DFT-r2SCAN predicts that cubic CoVSi in F4̄3m (+0.8% biaxial strain in the (001) plane) has an average volume per atom of 13.1 Å³/atom. Measurements on unstrained CoVSi (Pnma) find a volume of 12.23 Å³/atom (293 K, diffraction). DFT-r2SCAN gives Rh2NiAl in P4/mmm an average volume per atom of 12.7 Å³/atom. DFT-r2SCAN gives orthorhombic MgBa₃O₄ in Cmmm an average volume per atom of 18.8 Å³/atom. DFT (LDA) gives trigonal TlKS in P3m1 an average volume per atom of 29.0 Å³/atom. r²SCAN0 predicts that monoclinic GaAgSe₂ in C2 has an average volume per atom of 24.6 Å³/atom. Measurements on GaAgSe2 (I-42d) find a volume of 24.42 Å³/atom (diffraction). DFT-PBEsol predicts that monoclinic InKRb₂Br₄ in P2/m (+2% uniaxial strain along [001]) has an average volume per atom of 37.6 Å³/atom. DFT-HSE06 predicts that monoclinic Ge₅C₃ in Cm (+2% biaxial strain in the (001) plane) has an average volume per atom of 14.6 Å³/atom. HISS predicts that fcc Au (-1.5% uniaxial strain along [001]) has an average volume per atom of 17.5 Å³/atom. When unstrained Au (Fm-3m) is measured, the volume is 16.88 Å³/atom (293 K, diffraction).